Simulation summary

ZnS (P63/mmc)
functional: r²SCAN
atomic volume: 16.4 Å^3/atom
experiment: ZnS (16-layer polytype, P63mc): volume 19.78 Å³/atom (diffraction)

brannerite-type ThTi2O6, +2% uniaxial strain parallel to [001]
functional: PBEsol
remark: doubtful
conduction-band effective mass: 1.66 mₑ

SnHfSi2O8 (Cmmm, no. 65)
functional: HSEsol
calculated lowest direct band-gap energy E_dir: 4.273 eV

FeCoZnSi (F-43m, no. 216)
functional: BLYP
net spin moment: 0.93 μB per atom

GaTe, 2D form
functional: HSE06+D3(BJ)
valence band maximum below the vacuum level: 5.70 eV

In2AlGaN4 (Cm, no. 8)
functional: HSE06@PBE
calculated band gap: 1.89 eV

SnSi2Ge3 (I-4m2, no. 119), (001)-plane biaxial strain: +0.75%
functional: LDA
E_strain: 1.014 meV/atom
average in-plane stress (σxx + σyy)/2 (tensile > 0): 0.949 GPa

ScAlN2 (C2/m, no. 12), +1.6% (010) biaxial strain, out-of-plane dimension fixed
functional: PBEsol
lowest q = 0 optical phonon frequency ν_opt (minus sign if imaginary): 149.6 cm-1
mean high-frequency relative permittivity: 8.160

Sn2CGe (P-4m2, no. 115)
functional: MACE-MPA-0 (machine-learned potential)
bulk modulus B: 78 GPa

TiNbGa2 (Pmmm, no. 47)
functional: PBEsol
average DOS within approximately ±0.2 eV of the Fermi level: 0.516 states/eV per atom
mean magnitude of the group velocity on the Fermi surface: 4.629 10⁵ m/s

Ge2SiC (Pmm2, no. 25)
functional: PET-MAD-S 1.6 (machine-learned potential)
remark: doubtful: it relaxed to a cell whose proportions differ from the given one's by over 8%
atomic volume: 15.9 Å^3/atom

PdAu (Pm-3m, no. 221), keeping the PdCu lattice
functional: r²SCAN
C44: 221.3 GPa
Voigt-Reuss-Hill Poisson ratio ν_VRH: 0.415

LaY (R-3m, no. 166)
functional: PBE
volumetric mass density: 5.486 g/cm3
mean NN distance: 3.627 Å
a: 3.680 Å
lattice parameter c: 17.64 Å
La-site bond length averaged over the 12 nearest neighbours: 3.654 Å

CsAuC2N2 (R-3, no. 148)
functional: PBE0@PBE
calculated lowest direct band-gap energy E_dir: 5.505 eV

Hf2Zr2TiN5 (R-3m, no. 166), (0001)-plane biaxial strain: +1%
functional: PBE
average DOS within approximately ±0.2 eV of the Fermi level: 0.376 states/eV per atom
E_strain: 3.371 meV/atom
average in-plane stress (σxx + σyy)/2 (tensile > 0): 4.423 GPa

cubic AlBiO3
functional: PW91
calculated lowest direct band-gap energy E_dir: 1.987 eV

Ti4CN3 (Pm-3m, no. 221)
functional: GFN1-xTB (tight binding)
atomic volume: 9.4 Å^3/atom

SrSn2As2 (R-3m, no. 166), (0001)-plane biaxial strain: +1.6%
functional: PBE
calculated band gap: 0.00 eV

ferroelectric orthorhombic HfO2, +2% [100] uniaxial strain, lateral dimensions fixed
functional: PBEsol
hole effective mass (harmonic mean over directions): 2.005 mₑ
E_strain: 4.918 meV/atom
uniaxial normal stress (compression negative): 7.421 GPa

BiVBr6, 2D form, uniaxial Δa/a0 = +3% at fixed transverse dimensions, with a the shortest lattice vector
functional: HSE06
largest on-site spin moment: 1.926 μ_B

NiSi (Fm-3m, no. 225)
functional: TPSS
remark: doubtful: it includes the strain energy of another functional's geometry
total energy with respect to the P213 structure: 494.9 meV/atom

K4SbNbO6 (P3, no. 143)
functional: LDA
remark: doubtful: it includes the strain energy of another functional's geometry
E_form: -2.07 eV/atom

Mn5Ga3Al2 (C2/m, no. 12)
functional: MACE-MPA-0 (machine-learned potential)
atomic volume: 13.6 Å^3/atom

CdMnSeTe (P3m1, no. 156)
functional: r²SCAN
net spin moment: 1.25 μB per atom

W3VSe2Te6 (Pm, no. 6)
functional: LDA
remark: doubtful: it includes the strain energy of another functional's geometry
E_form: -0.28 eV/atom

YIn2GaO6 (R3, no. 146)
functional: PBE
atomic volume: 12.7 Å^3/atom

magnetite (Fe3O4) (Fd-3m, no. 227)
functional: PBE
remark: doubtful: the average over energy may be far from the value at the Fermi level itself, and can even change the other way
spin polarization around the Fermi energy: -74.42 %

AlB2-type VB2 (P6/mmm)
functional: r2SCAN+rVV10
bulk modulus B: 300 GPa
experiment: bulk modulus 286 GPa

WMoAl10 (P312, no. 149)
functional: r²SCAN
E_form: -0.23 eV/atom

cubic KTaO3
functional: HSE06@PBE
calculated band gap: 3.95 eV
experiment: band gap 3.6 eV (powder, diffuse reflectance absorption spectroscopy)

YScTa2O8 (P2, no. 3), +0.75% uniaxial strain parallel to [100]
functional: LDA
a: 5.001 Å
b lattice parameter: 5.429 Å
lattice parameter c: 5.119 Å
volumetric mass density: 7.481 g/cm3
mean NN distance: 1.954 Å
shortest Y–neighbor distance in the first coordination shell: 2.192 Å

HTiS2 (Cmcm, no. 63)
functional: LDA
average DOS within approximately ±0.2 eV of the Fermi level: 0.367 states/eV per atom